Computed values

rVV10 run on 1T-TaTe₂ [P3̄m1], 2D form, 2-layer slab finished: computed E_gap = 0.0 eV; vs expt.: bulk TaTe2 (C2/m): band gap 0 eV (metallic, no gap)
HSE06 hybrid DFT run on orthorhombic VMo₃ [Immm], (010) face, film 6.5 angstroms in thickness finished: computed E_gap = 0.0 eV
HSE06 hybrid DFT run on Ti2Bi [I4/mmm], (100) surface, 10.2 Å film finished: computed E_gap = 0.0 eV
MS-PBEl run on Cd4IBr7 [Pm] finished: computed E_gap = 2.8 eV
HSE06 hybrid DFT run on hexagonal NbIr₃ [P6₃/mmc], (0001) face, film 8.9 angstroms in thickness finished: computed E_gap = 0.0 eV
vdW-DF-cx run on monoclinic NiWO₄ [P2₁/c] finished: computed E_gap = 0.0 eV; vs expt.: NiWO4 (wolframite, P2/c): band gap 2.97 eV
HSE06 hybrid DFT run on cubic HfCoNiGa [F4̄3m] finished: computed E_gap = 0.0 eV
r2SCAN+rVV10 run on tetragonal ScRuCoP₂ [I4̄m2], (100) face, film 5.7 angstroms in thickness finished: computed E_gap = 0.0 eV